monoclinic Pt₃TiTeSe₇ [No. 8]
functional: r2SCAN+D3(BJ)
cell volume per atom: 23 Å3/atom

tetragonal K₃SiCl₇ [No. 127]
functional: SevenNet-l3i5 (machine-learned potential)
cell volume per atom: 29 Å3/atom

Mo4CrMn3 [P4/mmm], +3% biaxial strain in the (001) plane
functional: DFT (PBEsol)
cell volume per atom: 13 Å3/atom

tetragonal CsReO₄ [No. 141], under 4 GPa pressure
functional: DFT (PBEsol)
cell volume per atom: 18 Å3/atom

LiNbO3-type ZnTiO3 [R3c]
functional: DFT (PBEsol)
cell volume per atom: 10 Å3/atom

Fe2Co2Si [R-3m]
functional: DFT (r2SCAN)
cell volume per atom: 11 Å3/atom

alpha-NiS [No. 194], (0001) biaxial strain, ε = -2.25%
functional: DFT (r2SCAN)
cell volume per atom: 13 Å3/atom
experiment: unstrained NiS (P63/mmc): volume = 13.71 Å³/atom (300 K, diffraction)

orthorhombic Au₆Sn₂Bi₃Sb [No. 38], -1.6% [001] uniaxial strain
functional: hybrid DFT (HSE06)
cell volume per atom: 24 Å3/atom

hexagonal WC [P-6m2], +2.4% uniaxial strain along [1-100]
functional: DFT (LDA)
cell volume per atom: 10 Å3/atom
experiment: unstrained WC (P-6m2): volume = 10.38 Å³/atom (300 K, diffraction)

LaLuO3 [Pnma]
functional: DFT (r2SCAN)
cell volume per atom: 15 Å3/atom

trigonal SrIr₂O₆ [No. 162], +1.5% [0001] uniaxial strain
functional: DFT (PBEsol)
cell volume per atom: 14 Å3/atom

rhombohedral PbSnHg₂Se₄ [No. 160]
functional: DFT (PBEsol)
cell volume per atom: 25 Å3/atom

tetragonal SmNiRuGe₂ [No. 119]
functional: hybrid DFT (HSE06)
remark: doubtful: the run may have ended in a false, metastable or unconverged electronic or spin state
cell volume per atom: 18 Å3/atom

orthorhombic La₂SbTe [No. 67]
functional: hybrid DFT (HSE06)
cell volume per atom: 34 Å3/atom

monoclinic CoNi₇Si₂Ge₂ [No. 6], under 15 GPa pressure
functional: DFT (PBEsol)
cell volume per atom: 10 Å3/atom

Zr3Se [Cmcm], +4.5% uniaxial strain along [010]
functional: MACE-MPA-0 (machine-learned potential)
cell volume per atom: 21 Å3/atom

tetragonal MnFe₄Co₂Pt [No. 139]
functional: rVV10
cell volume per atom: 13 Å3/atom

monoclinic ZnSb₂O₆ [No. 12]
functional: hybrid DFT (HSE06)
cell volume per atom: 12 Å3/atom
experiment: ZnSb2O6 (P42/mnm): volume = 11.19 Å³/atom (diffraction)

tetragonal As₂O₂Se [No. 139]
functional: DFT (PBEsol)
cell volume per atom: 14 Å3/atom

trigonal Sn₃S₂Se₂Te₂ [No. 164], P3m1 configuration, 17% heteroatomic pairs
functional: r2SCAN+D3(BJ)
cell volume per atom: 27 Å3/atom

Hf3Ge2 [P4/mbm], -2.4% biaxial strain in the (001) plane
functional: PET-OMAD-S (machine-learned potential)
cell volume per atom: 18 Å3/atom

monoclinic ordered Zn₀.₅Mg₀.₅Se [No. 8], Cm site ordering
functional: DFT (r2SCAN)
cell volume per atom: 24 Å3/atom

T′-La₂CuO₄
functional: WC
cell volume per atom: 14 Å3/atom
experiment: La2CuO4 (Cmce): volume = 13.58 Å³/atom (diffraction)

hexagonal MoC [No. 194]
functional: hybrid DFT (HSE06)
cell volume per atom: 12 Å3/atom

monoclinic TiTaAl₆ [No. 12]
functional: DFT (r2SCAN)
cell volume per atom: 16 Å3/atom

C4F6 [R-3m], +1% biaxial strain in the (0001) plane
functional: SevenNet-l3i5+D3(BJ) (machine-learned potential)
cell volume per atom: 13 Å3/atom

tetragonal Hf₅MoRu₄ [No. 123]
functional: SevenNet-l3i5 (machine-learned potential)
cell volume per atom: 17 Å3/atom

trigonal RuCo₄Ni [No. 156]
functional: DFT (LDA)
cell volume per atom: 11 Å3/atom

orthorhombic RuIrO₄ [No. 65], +3% [010] uniaxial strain
functional: optB88-vdW
cell volume per atom: 11 Å3/atom

tetragonal Ba₂OsP₂ [No. 139], under 2 GPa pressure
functional: TM
cell volume per atom: 28 Å3/atom

monoclinic Na₂ScBiSe₂S₂ [No. 10]
functional: SevenNet-0+D3(BJ) (machine-learned potential)
cell volume per atom: 23 Å3/atom

tetragonal MgZrRuRh [No. 111]
functional: DFT (PBEsol)
cell volume per atom: 16 Å3/atom